Be2Cr2Co (Pnnm, #58) by GGA-PBE -> volume 9.9 Å³ per atom
8H-ZnS (P63mc) by GGA-PBEsol -> volume 19.2 Å³ per atom [experimental value: volume 19.71 Å³/atom (8-layer polytype, diffraction)]
Ge3Si (P-4m2), +2% uniaxial strain along [001] by GGA-PBE -> volume 23.0 Å³ per atom
LuGa3O6 (Cm, #8) by MACE-MPA-0+D3(BJ) (machine-learned potential) -> volume 11.8 Å³ per atom
Zn2SeTe (P-6m2, #187) by MACE-MPA-0 (machine-learned potential) -> volume 21.7 Å³ per atom
ScZr3Si4 (Imm2), +3% biaxial strain in the (001) plane by GGA-PBE -> volume 18.6 Å³ per atom
W4S5Se3 (Cm, #8), Cm order with 25% unlike pairs by GFN1-xTB (tight binding) -> volume 17.7 Å³ per atom
Y2Sc2AlIn3N8 (P2, #3) by CHGNet 0.3.0 (machine-learned potential) -> volume 12.8 Å³ per atom
TaWS2Se2 (P3m1, #156), +3% biaxial strain in the (0001) plane by PBE+D3(BJ) -> volume 20.3 Å³ per atom
Zn2CdO3 (Cmc2_1, #36), +2% biaxial strain in the (001) plane by PET-OMat-S+D3(BJ) (machine-learned potential) -> volume 13.7 Å³ per atom
ScFeS3 (Pm-3m, #221) by GGA-PBEsol -> volume 17.2 Å³ per atom
LiFe3O2F6 (P21/c) by PBE+U -> volume 11.2 Å³ per atom
Pb2F3Cl (R3m, #160) by SevenNet-0 (machine-learned potential) -> volume 21.7 Å³ per atom
Zr2WMoS8 (P3m1, #156), +1.5% uniaxial strain along [1-100] by GFN1-xTB (tight binding) (remark: doubtful: it relaxed to a cell whose proportions differ from the given one's by over 8%) -> volume 19.4 Å³ per atom
Hf2ZrTi2N5 (R3m), +1.5% biaxial strain in the (0001) plane by DFT-LDA -> volume 10.6 Å³ per atom
Co2NiCu2 (Imm2, #44), +1% biaxial strain in the (010) plane by GGA-PBEsol -> volume 10.8 Å³ per atom